Within r²SCAN, Mo1 Ta1 W2 in P2/m, #10 is found to have a formation energy of -0.1 eV atom⁻¹. Within PBE, LaBiAl2O6 in R32 is found to have a formation energy of -2.6 eV atom⁻¹. Within PBE, Al3 La1 O6 in P3m1, #156 (remark: doubtful: it includes the strain energy of another functional's geometry) is found to have a formation energy of -2.5 eV atom⁻¹. Within PBE, LiGa2As2 in Cmmm (remark: doubtful: it includes the strain energy of another functional's geometry) is found to have a formation energy of 0.0 eV atom⁻¹. Within PBEsol, Ta3WO8 in Cmmm is found to have a formation energy of -2.5 eV atom⁻¹. Within PBEsol, Al6 Ta1 Ti1 in P4/mmm, #123 (remark: doubtful: it includes the strain energy of another functional's geometry) is found to have a formation energy of -0.4 eV atom⁻¹. Within PBEsol, O8 Ti1 Zr3 in Pmm2, #25 (remark: doubtful: it includes the strain energy of another functional's geometry) is found to have a formation energy of -3.4 eV atom⁻¹. Ge3C in P3m1 was studied in PET-OMat-S (machine-learned potential), where its formation energy equals 0.6 eV atom⁻¹. TiTaC2 in P4/mmm was studied in SevenNet-l3i5 (machine-learned potential), where its formation energy equals -0.8 eV atom⁻¹. Within PBEsol, B2 In1 Sb3 in P3m1, #156 is found to have a formation energy of 0.4 eV atom⁻¹. LiBa3N in P63/mmc was studied in optB88-vdW, where its formation energy equals -0.5 eV atom⁻¹. C6 Ta4 W1 Zr1 in P3m1, #156 was studied in PET-OMAD-S (machine-learned potential), where its formation energy equals -0.6 eV atom⁻¹. FeCo2Si in Fm-3m was studied in LDA, where its formation energy equals -0.4 eV atom⁻¹. In the lab, it shows a formation enthalpy of -154 kJ/mol, or -0.398 eV/atom (powder, 298 K, high-temperature direct synthesis calorimetry). Within LDA, Ir2 Mg1 Sc1 Y4 in R-3m, #166 (remark: doubtful: it includes the strain energy of another functional's geometry) is found to have a formation energy of -0.3 eV atom⁻¹. Ge2 Si1 Zr1 in Pmm2, #25 was studied in PBEsol, where its formation energy equals 0.2 eV atom⁻¹. Within PBE, Ga2 O6 Pb1 Zn1 in P-6m2, #187 is found to have a formation energy of -1.0 eV atom⁻¹. Ag2 O19 V9 in C2/m, #12 was studied in PBE+U, where its formation energy equals -2.2 eV atom⁻¹. Ge5 Pb1 Si4 in I-4m2, #119 was studied in PBE (remark: doubtful: it includes the strain energy of another functional's geometry), where its formation energy equals 0.1 eV atom⁻¹. Within PBE, Mn6 Sn6 Zr1 in P6/mmm, #191 is found to have a formation energy of -0.1 eV atom⁻¹. Al1 Te8 V4 in F-43m, #216 was studied in PBE, where its formation energy equals -0.4 eV atom⁻¹. Fe1 La1 O3 in Pm-3m, #221 was studied in PBE+rVV10L (remark: doubtful: it includes the strain energy of another functional's geometry), where its formation energy equals -2.5 eV atom⁻¹. In experiments on Fe1 La1 O3 (Pnma), the formation enthalpy is -1351 kJ/mol (compiled experimental thermochemistry). Within PBE, ZrGeO4 in Pmmn (remark: doubtful: it includes the strain energy of another functional's geometry) is found to have a formation energy of -2.2 eV atom⁻¹. wurtzite GaN was studied in PET-MAD-S 1.6 (machine-learned potential), where its formation energy equals -0.7 eV atom⁻¹. Experiment gives it a formation enthalpy of -130 kJ/mol (a quantity whose measured values have been debated). Co1 Pd1 Si4 Ti2 in Pm, #6 was studied in MS2 (remark: doubtful: it includes the strain energy of another functional's geometry), where its formation energy equals -0.4 eV atom⁻¹.